DFT-PBEsol gives NbO5V (Pnma) a lattice constant a of 11.90 Å, a lattice constant b of 5.552 Å, a lattice constant c of 6.979 Å, a density of 3.225 g/cm³, a mean distance to the nearest neighbour of 1.761 Å and a shortest distance from V to its first shell of neighbours of 1.691 Å. DFT (r2SCAN) gives manganese dioxide (P42nm) (under biaxial strain of -1.5% in the (001) plane) a lattice constant a of 4.326 Å, a lattice constant c of 2.895 Å, a density of 5.330 g/cm³, a mean distance to the nearest neighbour of 1.862 Å, a shortest distance from O to its first shell of neighbours of 1.862 Å and a longest distance from O to its first shell of neighbours of 1.884 Å. Experiment gives unstrained MnO2 (phase not stated) a density of 4.83 g/cm³ (293 K). DFT-PBEsol gives ilmenite-type manganese metastannate (under biaxial strain of +1.5% in the (0001) plane) a lattice constant a of 5.442 Å, a lattice constant c of 14.15 Å, a density of 6.083 g/cm³, a mean distance to the nearest neighbour of 2.078 Å, a shortest distance from Mn to its first shell of neighbours of 2.103 Å and a longest distance from Mn to its first shell of neighbours of 2.321 Å. Experimentally, unstrained MnSnO3 (R-3) has a = 5.359, c = 14.505 Å (diffraction). DFT-PBE gives C6Hf3NbTi2 (C2/m) (under biaxial strain of +0.5% in the (001) plane) a lattice constant a of 16.64 Å, a lattice constant b of 3.215 Å, a lattice constant c of 5.523 Å, a density of 9.469 g/cm³, a mean distance to the nearest neighbour of 2.245 Å and a shortest distance from Ti to its first shell of neighbours of 2.211 Å. DFT-PBEsol gives ZrTi3Si3Ge (Pm) (+1.5% biaxial strain in the (010) plane) a lattice constant a of 5.154 Å, a lattice constant b of 3.643 Å, a lattice constant c of 6.739 Å, a density of 5.141 g/cm³, a mean distance to the nearest neighbour of 2.531 Å and a shortest distance from Si to its first shell of neighbours of 2.406 Å. DFT-PBE predicts that ordered In0.5Ga0.5N (Pmn21) (-1% uniaxial strain parallel to [010]) has a lattice constant a of 3.399 Å, a lattice constant b of 5.886 Å, a lattice constant c of 5.492 Å, a density of 6.424 g/cm³, a mean distance to the nearest neighbour of 2.009 Å and a shortest distance from Ga to its first shell of neighbours of 1.943 Å. DFT (r2SCAN) predicts that C3N4Ti7 (R3m) (under biaxial strain of -0.75% in the (11-20) plane) has a lattice constant a of 3.006 Å, a lattice constant c of 51.49 Å, a density of 5.249 g/cm³, a mean distance to the nearest neighbour of 2.111 Å, a shortest distance from Ti to its first shell of neighbours of 2.099 Å and a longest distance from Ti to its first shell of neighbours of 2.164 Å. DFT-PBEsol predicts that ordered In0.5Ga0.5P (Pmmn) has a lattice constant a of 3.710 Å, a lattice constant b of 5.293 Å, a lattice constant c of 7.502 Å, a density of 5.558 g/cm³ and a mean distance to the nearest neighbour of 2.560 Å.